Calculated properties

* tetragonal Al$_3$Fe$_4$Ge [P4/mmm]: DFT-PBEsol (remark: without LO-TO splitting) top zone-centre optical mode 356 cm⁻¹
* tetragonal CGe$_2$Si [P$\bar{4}$m2], at p = 3 GPa: DFT-r2SCAN relative volume change -2.447 %
* BiGaSO6 [P312]: RS-DDH theoretical minimum direct band gap 4.156 eV
* In4PAsSb2 [P-4m2]: DFT (LDA) (remark: without LO-TO splitting) top zone-centre optical mode 288 cm⁻¹
* tetragonal Br$_2$Fe$_2$OS$_2$Sr$_2$ [I4/mmm]: DFT-PBEsol formation energy from the elements -1.2 eV atom⁻¹
* tetragonal CuHfTiZn [P4mm], at the lattice parameters of HfTiAuCu: HISS theoretical energy band gap 0.0 eV
* orthorhombic AgAuIn$_2$ [Amm2]: mBEEF (remark: doubtful: it includes the strain energy of another functional's geometry) formation energy from the elements -0.2 eV atom⁻¹
* monoclinic CsIn$_2$Rb$_3$Te$_4$Tl$_2$ [Pm]: DFT-HSE06 lowest zone-centre optic mode frequency (negative when imaginary) 19.12 cm⁻¹
* Au1 Cs5 O1 S1 Se1 [P4mm]: r²SCAN+D4 (remark: doubtful: the cell and its end members may not have kept one structure) energy of mixing ΔE$_{mix}$ (reference states: Cs$_5$AuO$_2$Se and Cs$_5$AuS$_2$Se, both in space group P4/mmm) -6.212 meV atom⁻¹
* rhombohedral Ca$_2$Ga$_3$Ru [R$\bar{3}$m]: DFT-PBEsol lowest zone-centre optic mode frequency (negative when imaginary) 121.5 cm⁻¹, phonon-induced electrical resistivity parallel to the basal plane at 300 K 47.40 micro-ohm cm, c-axis ρ$_e$-ph at 300 K 49.05 micro-ohm cm, e-ph coupling constant 0.594, electronic mean free path at T = 300 K 3.070 nm
* orthorhombic B$_2$Ga$_2$Ta$_3$ [Immm]: DFT-PBEsol (remark: doubtful: the cell and its end members may not have kept one structure) energy of mixing ΔE$_{mix}$ (reference states: Ta$_3$B$_4$ and Ta$_3$Ga$_4$, both in space group Immm) 213.5 meV atom⁻¹
* chalcopyrite ZnSnP2 [I-42d]: DFT-PBEsol lowest zone-centre optic mode frequency (negative when imaginary) 79.62 cm⁻¹, lattice thermal conductivity at 300 K, averaged over x, y and z 38.84 W/m-K, κ$_L$ perpendicular to c at 300 K 37.98 W/m-K, c-axis κ$_{lat}$ at 300 K 40.55 W/m-K, isotropic average of the lattice thermal conductivity tensor at 300 K in the absence of isotopic disorder 44.89 W/m-K; vs lab value: thermal conductivity 4.2 W/(m K) (polycrystal, 300 K, flash thermal diffusivity)
* Sn2SeS3 [R-3m], +1.2% biaxial strain in the (0001) plane: DD-r²SCANH theoretical minimum direct band gap 1.851 eV
* Ba2AuO2Cl [R-3m], -1% biaxial strain in the (11-20) plane: DFT-PBEsol volume 25 Å3/atom
* Cd3AsBr3 [Pm]: DFT-r2SCAN lowest zone-centre optic mode frequency (negative when imaginary) 23.96 cm⁻¹
* tetragonal Co$_2$Si$_2$Y [I4/mmm]: DFT-HSE06 DOS near E$_F$ (about ±0.2 eV) 0.228 states/eV per atom
* hexagonal NbNiP$_2$ [P6$_3$/mmc], at the lattice parameters of NiMoP$_2$: DFT-PBEsol DOS near E$_F$ (about ±0.2 eV) 0.389 states/eV per atom
* cubic C$_3$Sc$_4$ [I$\bar{4}$3d]: DFT-PBEsol formation energy from the elements -0.6 eV atom⁻¹
* orthorhombic B$_3$W$_2$ [Imm2]: AM05 theoretical energy band gap 0.0 eV
* trigonal Pt$_2$SSe$_5$Zr [P3m1]: DFT (LDA) DOS near E$_F$ (about ±0.2 eV) 0.134 states/eV per atom
* trigonal HfS$_6$TiZr [P3m1], uniaxial strain ∥ [11$\bar{2}$0]: +0.75%: r²SCAN+D3(BJ) (remark: doubtful) strain energy 0.524 meV atom⁻¹, longitudinal stress in uniaxial tension (+) or compression (−) 1.030 GPa
* monoclinic Al$_3$In$_5$P$_8$ [Cm], at the lattice parameters of In$_5$Al$_3$As$_8$: DSH theoretical minimum direct band gap 1.579 eV
* trigonal OY$_6$ [P$\bar{3}$1m]: DFT-PBEsol compression modulus 54 GPa
* rhombohedral BePb$_4$SSe$_4$ [R3m]: optB88-vdW (remark: doubtful: it includes the strain energy of another functional's geometry) formation energy from the elements -0.4 eV atom⁻¹
* rhombohedral Al$_4$As$_4$CdSe [R3m]: DFT-PBEsol volume 24 Å3/atom
* tetragonal CuPd$_2$V [P4/mmm]: DFT-r2SCAN DOS near E$_F$ (about ±0.2 eV) 0.861 states/eV per atom, ⟨v$_F$⟩ 3.436 10⁵ m/s, Voigt–Reuss–Hill shear modulus 73.52 GPa, Young's modulus (Voigt–Reuss–Hill average) 195.5 GPa, C11 304.1 GPa, C12 120.7 GPa
* orthorhombic AgScZr$_2$ [Pmm2]: DFT-PBEsol volume 21 Å3/atom
* trigonal PtS$_{10}$Sn$_2$Zr$_2$ [P$\bar{3}$m1]: DFT-HSE06 (remark: doubtful: it includes the strain energy of another functional's geometry) formation energy from the elements -1.0 eV atom⁻¹
* monoclinic F$_4$K$_2$O$_2$W [C2/m]: DFT-PBEsol theoretical energy band gap 2.5 eV
* wurtzite CdS [P6$_3$mc]: DFT-HSE06 volume 26 Å3/atom; vs lab value: volume 25.12 Å³/atom (diffraction)
* rhombohedral AsCu$_3$SSe$_3$ [R3m], at p = 1 GPa: DFT-HSE06 DOS near E$_F$ (about ±0.2 eV) 0.131 states/eV per atom
* cubic AsMgPd$_2$ [Fm$\bar{3}$m], at the lattice parameters of MgPd$_2$Sb: DFT-HSE06 DOS near E$_F$ (about ±0.2 eV) 0.301 states/eV per atom, ⟨v$_F$⟩ 7.928 10⁵ m/s